Compound & Symmetry & System & Method & Result & experiment \\
\hline
trigonal Sn₃TiS₈ & P3m1 & [1-100] axis strained uniaxially by -1% & r2SCAN+D3(BJ) & mean atomic volume 22.0 A^3/atom & - \\
tetragonal lanthanum orthoferrite & P4/mbm & - & PBEsol+U & largest local magnetic moment (spin contribution) 4.086 μB & LaFeO3 (Pnma): ordered moment = 4 μB (for Fe, 290 K, neutron powder diffraction) \\
trigonal Al₄Ga₂N₃As₃ & P3m1 & [1-100] axis strained uniaxially by -0.8% & PET-OMAD-S (machine-learned potential) & strain energy 0.192 meV per atom; stress along the uniaxial loading direction (positive for tension) -0.581 GPa & - \\
tetragonal PtCo₃Ni₃Mn & P4mm & - & GGA-PBEsol & total magnetic moment per atom 1.30 μB per atom & - \\